Calculated properties

1. SnCl<sub>3</sub>Br [Pmn2<sub>1</sub>], at p = 3 GPa: HSE06+D3 calculated bandgap energy 3.99 eV
2. rock-salt CdS [Fm-3m], (110)-plane biaxial strain: +1%: HISS calculated bandgap energy 1.60 eV [experiment: unstrained CdS (P63mc): band gap = 2.42 eV]
3. Sr2Mg2PdPtSi4 [C222]: DFT-HSE06 calculated bandgap energy 0.00 eV
4. SrS<sub>2</sub> [Immm]: DFT-HSE06 calculated bandgap energy 1.74 eV [experiment: SrS2 (C2/c): band gap = 2.47 eV (nanostructure, diffuse reflectance)]